| compound | symmetry | case | functional | remark | result | expt. |
|---|---|---|---|---|---|---|
| rhombohedral ordered GeS0.2Se0.4Te0.4 | R-3m, no. 166 | - | HSE06 | - | theoretical min. direct gap 0.433 eV | - |
| tetragonal PdCoTi4 | P4/mmm, no. 123 | - | r2SCAN+SOC | - | DOS near EF (about ±0.2 eV) 0.647 states/eV per atom; largest local magnetic moment (spin contribution) 1.133 Bohr magnetons; maximum magnitude of the site-projected orbital moment 0.034 Bohr magnetons | - |
| tetragonal In2Sr3O5Se | P4/mmm, no. 123 | - | r²SCAN | without LO-TO splitting | highest phonon wavenumber at q = 0 (without LO–TO splitting) 706 cm-1 | - |
| monoclinic Ni5V | C2/m, no. 12 | under uniaxial strain of +1% in the [001] direction | PET-OMat-S (machine-learned potential) | - | E(ε) − E(0) 0.776 meV per atom; uniaxial stress (tension positive) 2.243 GPa | - |
| orthorhombic CuZnPt2Ba4Sb4 | Imm2, no. 44 | under uniaxial strain of -2% in the [001] direction | HSE06 | - | atomic volume 29.8 A^3/atom | - |
| rhombohedral SnCaO3 | R-3, no. 148 | - | HSE06 | - | theoretical electronic band gap 4.81 eV | band gap = 4.4 eV (powder, optical absorption) |
| trigonal B2Al4N3As3 | P3m1, no. 156 | - | optB88-vdW | - | theoretical electronic band gap 0.00 eV | - |
| cubic ordered LiMg0.5Cd0.5 | Fm-3m, no. 225 | in the Li2MgIn lattice | HSE12s | - | theoretical electronic band gap 0.00 eV | - |
| cubic PbCo2Sc | Fm-3m, no. 225 | - | r²SCAN | without LO-TO splitting | highest phonon wavenumber at q = 0 (without LO–TO splitting) 239 cm-1 | - |
| GdAuF6 | R-3 | - | HSE06 | - | magnetic moment per atom 0.62 μB per atom | - |
| vacancy-ordered double perovskite Rb2PtCl6 | Fm-3m | - | HSE06 | - | theoretical min. direct gap 3.464 eV | - |
| D03 Fe3Si | - | - | r²SCAN | without LO-TO splitting | highest phonon wavenumber at q = 0 (without LO–TO splitting) 346 cm-1 | - |
| rhombohedral SnPbO3 | R-3, no. 148 | - | HSE06 | doubtful: it relaxed to a cell whose proportions differ from the given one's by over 8% | atomic volume 18.6 A^3/atom | SnPbO3 (Fd-3m): volume = 15.39 Å³/atom (diffraction) |
| ZnHfO3 | Pnma | - | LDA | - | theoretical min. direct gap 2.917 eV | - |
| rhombohedral Al9LaSr2 | R-3m, no. 166 | in the Ca2LaAl9 lattice | PBEsol | - | ab-plane electron-phonon resistivity at room temperature 27.61 μΩ cm; phonon-limited electrical resistivity ρc at room temperature 35.84 μΩ cm; e-ph coupling constant 0.373; conduction-electron mean free path at room temperature 7.359 nm | - |
| Sc2Au3Ag | P4mm | - | PBEsol | - | elastic constant C33 238.9 GPa; elastic constant C44 59.33 GPa; orientationally averaged unscreened plasma frequency 4.228 eV; intraband plasma frequency ωp (E ∥ ab) 4.578 eV; free-carrier plasma energy in the c direction 3.422 eV; direction-averaged resistivity scaling figure of merit (ρ0λ) 17.45 10⁻¹⁶ Ω m² | - |
| trigonal CdCa2O3 | P-3m1, no. 164 | in the Ca2MgO3 lattice | HSE06 | - | theoretical min. direct gap 4.809 eV | - |
| trigonal Al2TiSi2 | P-3m1, no. 164 | in the ScAl2Si2 lattice | PBEsol+DMFT | - | maximum PM-phase persistent d-shell moment 0.347 Bohr magnetons; highest instantaneous on-site magnetic moment of the d electrons 1.725 Bohr magnetons; quasi-particle mass in units of the bare band mass 1.248 | - |
| orthorhombic Rh2Re | Cmcm, no. 63 | (010) plane strained biaxially by +2%, remaining dimensions unchanged | PBEsol | without LO-TO splitting | highest phonon wavenumber at q = 0 (without LO–TO splitting) 234 cm-1 | - |
| TiTaWMo | Pmmm | - | vdW-DF2 | - | atomic volume 17.5 A^3/atom | - |
| orthorhombic Hf2N2Te | Immm, no. 71 | - | WC | - | atomic volume 18.8 A^3/atom | - |
| orthorhombic Hg4PbS5 | Imm2, no. 44 | - | r²SCAN | - | atomic volume 27.7 A^3/atom | - |
| MgZn3Se4 | Pm | - | WC | doubtful: it includes the strain energy of another functional's geometry | E_f -0.79 eV/atom | - |
| monoclinic GaLaSe2 | P2_1, no. 4 | under an applied pressure of 2 GPa | PET-OMAD-S (machine-learned potential) | - | lowest q = 0 optical phonon frequency ν_opt (minus sign if imaginary) 29.88 cm-1 | - |